HSE06+D3(BJ) predicts that Sr2KTl3O4 (space group Cm) (remark: doubtful) has a hole effective mass mh* harmonically averaged over directions of 0.865 mₑ.
r²SCAN+SOC predicts that hexagonal YAuSn (space group P6₃mc, No. 186) has a density of states within about 0.2 eV of the Fermi energy of 0.180 states/eV per atom.
DFT-PBEsol predicts that tetragonal WCoAl₅ (space group P4/mmm, No. 123) has a compression modulus of 143 GPa.
SCAN+rVV10 gives γ-P₃N₅ (ε_[100] = -2%, uniaxial) a mean atomic volume of 9.0 A^3/atom. In the lab, unstrained P3N5 (Imm2) shows a volume of 9.25 Å³/atom (diffraction).
LAK predicts that tetragonal GaAl₄P₂As₃ (space group I-4m2, No. 119) (ε_[110] = -0.75%, uniaxial) has a mean atomic volume of 22.4 A^3/atom.
DFT-PBEsol predicts that rhombohedral Al₅P₂As₂N (space group R3m, No. 160) (remark: without LO-TO splitting) has a highest optical phonon frequency at Γ of 679 cm^-1.
DFT-PBEsol gives V6GeAs (space group Pm-3) an intrinsic resistivity at 300 K of 87.7 uOhm cm.
r²SCAN+D3(BJ) gives rhombohedral Sr₃Bi₂Se₆ (space group R-3m, No. 166) (uniaxial ε_[1-100] = -1.5%, ε⊥ = 0) a min. optical phonon freq. at Γ (imag. as negative) of 23.19 cm^-1.